HSE06 predicts that monoclinic BaBiO3 (space group C2/m) has a calculated direct band gap of 1.78 eV. r2SCAN, of the electrons alone predicts that TlNO3 (thallium(I) nitrate) (space group Pnma, No. 62) has a n of 1.848 and a birefringence Δn of 0.147. Measurements on TlNO3 (orthorhombic, Pnma) find a refractive index of 1.817 (at 589 nm). r2SCAN+rVV10 gives Be2P3O6F7 (space group I212121) a magnetic moment per atom of 0.00 Bohr magnetons per atom. r2SCAN predicts that KCaO6(O2) (space group I-4c2) has a V/N of 17.1 A^3/atom. PBE predicts that AlK2IO6 (space group Fm-3m, No. 225) has an enthalpy of formation of -1.29 eV atom⁻¹. a learned potential, which relaxed it where DFT didn't predicts that GaLi3O3 (space group C2/m, No. 12) has a MLIP-relaxed volume of 9.83 A^3/atom, a formation energy from geometry optimization with a machine learning interatomic potential alone of -2.128 eV atom⁻¹ and an energy above the convex hull after relaxation with a machine-learned potential alone of 136 meV per atom. r2SCAN+rVV10 predicts that BaTe3 (barium tritelluride) (space group P-421m, No. 113) has an enthalpy of formation of -1.08 eV atom⁻¹. HSE06 gives Tl2CuRhBr6 (space group Fm-3m) a calculated VBM–CBM gap of 1.03 eV. HSE06 predicts that MoTiBr2Cl4 (space group C2, No. 5) has a HSE06 band gap of 2.70 eV. r2SCAN+rVV10 predicts that NaH2P3O6F6 (space group Cc, No. 9) has an enthalpy of formation of -2.38 eV atom⁻¹. r2SCAN predicts that CoFe3LaB4 (space group Pc, No. 7) has a compression modulus of 164 GPa. HSE06+D3 predicts that InNiCl3 (space group Pm-3m, No. 221) has an enthalpy of formation of -1.12 eV atom⁻¹. r2SCAN predicts that Fe4Ac2Sr2O11 (space group P4/mmm, No. 123) has a largest site-resolved magnetic moment of 3.64 μ_B, a spontaneous magnetization of 0.00 T and a ferromagnetic stabilization energy relative to the lowest competing magnetic order of -243 meV per magnetic atom. r2SCAN+rVV10 predicts that Cs2GeXeF6 (space group I4/mmm, No. 139) has a magnetic moment per atom of 0.00 Bohr magnetons per atom. r2SCAN predicts that LiCuFe2S4 (space group Pc) has a calculated direct band gap of 0.91 eV. r2SCAN+U gives Mn5Ba3O8 (space group P1, No. 1) a V/N of 16.4 A^3/atom. r2SCAN predicts that CoLa (space group R-3m, No. 166) has a V/N of 24.3 A^3/atom. r2SCAN+rVV10 gives Sb2Te2S (space group Pm, No. 6) a density ρ of 5.61 g/cm3 and an energy of cohesion of 2.90 eV atom⁻¹. r2SCAN gives Cu2Eu (space group Imma, No. 74) a largest site-resolved magnetic moment of 6.76 μ_B, a spontaneous magnetization of 1.45 T, an abs((N_↑ − N_↓)/(N_↑ + N_↓)) at EF of 43 % and a ferromagnetic stabilization energy relative to the lowest competing magnetic order of 10 meV per magnetic atom. r2SCAN gives K4CO5 (space group Cm, No. 8) a V/N of 18.7 A^3/atom. PBEsol gives Ta3BN (space group Pnma, No. 62) a thermal pressure coefficient at 300 K (PBEsol) of 4.55 MPa/K. r2SCAN gives Mn6Zn2CN (space group P4/mmm) a V/N of 12.5 A^3/atom. a study of an altermagnet's splitting in HSE06 (with r2SCAN+U's k-mesh correction) gives MnNiCl4 (space group Fdd2, No. 43) (remark: from a coarse k-mesh) an average altermagnetic splitting ⟨ΔE⟩ from HSE06 of 0.083 eV. r2SCAN+rVV10 gives Eu2SiSe4 (space group P21/m) a density ρ of 5.82 g/cm3 and an energy of cohesion of 4.48 eV atom⁻¹. r2SCAN gives EuAs2O4 (space group C2/m) an enthalpy of formation of -1.88 eV atom⁻¹. r2SCAN gives CaSO4 (calcium sulfate) (space group I41/amd, No. 141) a high-frequency dielectric constant ε∞ (r2SCAN) of 2.63. As measured, CaSO4 (anhydrite, Cmcm) has an electronic permittivity of 2.5 (polycrystal, at optical frequencies). r2SCAN predicts that Ru2SrO6 (space group Pmn21, No. 31) has a calculated VBM–CBM gap of 0.32 eV. When Ru2SrO6 (P-31m) is measured, the band gap is 0.4 eV (single crystal, 10 K, Ru L3 RIXS). r2SCAN gives Li2CuO2 (lithium cuprate) (space group Immm, No. 71) an enthalpy of formation of -1.55 eV atom⁻¹. Experiment gives it a formation enthalpy of -780.6 kJ/mol (powder, 298 K, HCl solution calorimetry at room temperature). r2SCAN gives orthorhombic cerium tantalate a density ρ of 7.86 g/cm3, a decomposition energy (negative if stable) of 12 meV per atom and an energy of cohesion of 7.36 eV atom⁻¹. PBE gives K3Fe2O7P (space group Cm, No. 8) a V/N of 17.2 A^3/atom. r2SCAN+U gives KNaCoO3 (space group C2/c) a V/N of 13.3 A^3/atom. r2SCAN gives RuSrSiO5 (space group C2/c, No. 15) a largest site-resolved magnetic moment of 0.80 μ_B, a spontaneous magnetization of 0.00 T and a ferromagnetic stabilization energy relative to the lowest competing magnetic order of -158.8 meV per magnetic atom.